Computed values

Compound  Symmetry  Case  Functional  Result  observed
PtPdLiGa  P4mm, tetragonal  -  PBEsol  atomic volume 13.4 Å³/atom  -
Ba3ZrTiRuO9  Amm2  on the lattice of Sr3ZrTiRuO9  r²SCAN  theoretical band gap E_g 0.00 eV  -
Hf4Ta4TeSe3  I4mm, tetragonal  -  rVV10  atomic volume 21.7 Å³/atom  -
Ag7Al  Fmmm, orthorhombic  -  SevenNet-0 (machine-learned potential)  formation energy from the elements -0.04 eV/atom  -
Au2CdZn  I4/mmm, tetragonal  -  RPA@r2SCAN  formation energy from the elements -0.20 eV/atom  -
Sn8GePb7  P-4, tetragonal  external pressure of 0.5 GPa  MACE-MPA-0 (machine-learned potential)  atomic volume 37.3 Å³/atom  -
413 MAX phase Ti4AlN3  -  +1% isotropic strain within the (10-10) plane  PBEsol  atomic volume 11.2 Å³/atom  unstrained Ti4AlN3 (P63/mmc): volume = 11.33 Å³/atom (diffraction)
Ti3Pd5  P4/mmm, tetragonal  uniaxial [100] strain of -1.2%  PBEsol  atomic volume 15.0 Å³/atom  -